{"compound": "Cs2NaBiF6", "space_group": "P4/mmm", "method": "PET-MAD-S 1.6 (machine-learned potential)", "mean atomic volume [A^3/atom]": 19.7, "expt.": "Cs2NaBiF6 (Fm-3m): volume = 19.40 Å³/atom (diffraction)"}
{"compound": "ordered WS1.5Se0.5", "space_group": "P-6m2", "system": "P-6m2 atomic arrangement with 20% mixed pairs", "method": "PBE+D3(BJ)", "mean atomic volume [A^3/atom]": 18.0}
{"compound": "La2PtSnO6", "space_group": "R-3", "method": "LDA", "mean density of states in a window of roughly ±0.2 eV centred on EF [states/eV per atom]": 0.429}
{"compound": "ordered Ba0.5Ca0.5HfO3", "space_group": "P4/mmm", "system": "lattice parameters set to BaSrHf2O6 values", "method": "PBEsol", "remark": "doubtful", "directionally averaged hole effective mass (harmonic mean) [m0]": 1.281}
{"compound": "WSeTe", "space_group": "P-6m2", "method": "SevenNet-l3i5+D3(BJ) (machine-learned potential)", "C44 [GPa]": 8.66}
{"compound": "rock-salt LaSb", "space_group": "Fm-3m", "system": "biaxial ε∥ = +1.5%, (001) plane", "method": "revPBE+D3(BJ)-ATM", "mean atomic volume [A^3/atom]": 34.5, "expt.": "unstrained LaSb (Fm-3m): volume = 34.35 Å³/atom (diffraction)"}
{"compound": "In2PAs", "space_group": "P-4m2", "system": "+1.5% biaxial strain in the (001) plane", "method": "PET-OMAD-S (machine-learned potential)", "remark": "without LO-TO splitting", "ω_max(Γ) [cm^-1]": 292}
{"compound": "hcp Ir", "space_group": "P63/mmc", "method": "SevenNet-0 (machine-learned potential)", "remark": "without LO-TO splitting", "ω_max(Γ) [cm^-1]": 103}
{"compound": "CoFe", "space_group": "P-6m2", "system": "-1% uniaxial strain along [0001]", "method": "PBE", "remark": "doubtful", "a-axis lattice constant [Å]": 2.469, "cell parameter along the c axis [Å]": 3.891, "mass per unit volume [g/cm3]": 9.275, "mean nearest-neighbor separation [Å]": 2.412, "minimum first-shell coordination distance d_min of Fe [Å]": 2.412, "longest center-to-vertex distance in the Fe coordination polyhedron [Å]": 2.469, "expt.": "unstrained CoFe (wairauite, Pm-3m): density = 8.2 g/cm³"}
{"compound": "CaH2", "space_group": "P42/mnm", "system": "at 16 GPa", "method": "PBE+D3(BJ)", "mean atomic volume [A^3/atom]": 11.0, "expt.": "CaH2 (Pnma) at ambient pressure: volume = 12.25 Å³/atom (150 K, diffraction)"}
{"compound": "GaSb", "system": "uniaxial strain ∥ [001]: +1%", "method": "MACE-MPA-0 (machine-learned potential)", "E(ε) − E(0) [meV per atom]": 0.385, "σ_uniaxial (tensile > 0) [GPa]": 0.418}
{"compound": "B20 MnSi", "system": "+3% [110] uniaxial strain, lateral dimensions fixed", "method": "PET-OMat-S (machine-learned potential)", "E(ε) − E(0) [meV per atom]": 9.747, "σ_uniaxial (tensile > 0) [GPa]": 8.669}
{"compound": "CdCl2", "space_group": "R-3m", "system": "under +4.5% shear between [1-100] and [0001]", "method": "HSE06@PBE", "calculated bandgap energy [eV]": 4.70, "expt.": "unstrained CdCl2 (R-3m): band gap = 6.4 eV (single crystal, near-normal-incidence reflectance)"}
{"compound": "BiTaTe4", "space_group": "P-6m2", "system": "-2.25% [11-20] uniaxial strain, lateral dimensions fixed", "method": "optB88-vdW", "mean density of states in a window of roughly ±0.2 eV centred on EF [states/eV per atom]": 0.868}
{"compound": "Pt3Al7", "space_group": "Im-3m", "method": "PET-MAD-S 1.6 (machine-learned potential)", "mean atomic volume [A^3/atom]": 16.9}
{"compound": "ZrTa2VN4", "space_group": "Cmmm", "system": "at p = 3 GPa", "method": "MACE-MPA-0 (machine-learned potential)", "mean atomic volume [A^3/atom]": 10.5}
{"compound": "β-InSe", "method": "LDA", "minimum optical phonon frequency ω_min at the Γ point (imaginary modes negative) [cm^-1]": 22.08}
{"compound": "ordered RbBr0.75Cl0.25", "space_group": "Im-3m", "method": "MACE-MPA-0 (machine-learned potential)", "bulk modulus K [GPa]": 17}
{"compound": "ordered W0.5Mo0.5Se2", "system": "ultrathin sheet, in-plane εxx = εyy = +1%", "method": "r2SCAN", "CBM effective mass [m0]": 0.39}
{"compound": "In4Al2B2Sb3As5", "space_group": "Amm2", "method": "MACE-MPA-0 (machine-learned potential)", "heat of formation [eV per atom]": 0.00}
{"compound": "Mg6S3Se2Te", "space_group": "Cm", "method": "r2SCAN", "remark": "doubtful: it includes the strain energy of another functional's geometry", "heat of formation [eV per atom]": -1.47}
{"compound": "rock-salt ZrN", "method": "PET-MAD-S 1.6 (machine-learned potential)", "remark": "without LO-TO splitting", "ω_max(Γ) [cm^-1]": 476}
{"compound": "Suzuki phase Na6CdCl8", "method": "PET-MAD-S 1.6 (machine-learned potential)", "mean atomic volume [A^3/atom]": 23.4}
{"compound": "TaNbS5", "space_group": "Imma", "system": "at p = 2 GPa", "method": "r2SCAN", "remark": "doubtful: the average over energy may be far from the value at the Fermi level itself, and can even change the other way", "mean density of states in a window of roughly ±0.4 eV centred on EF [states/eV per atom]": 0.377}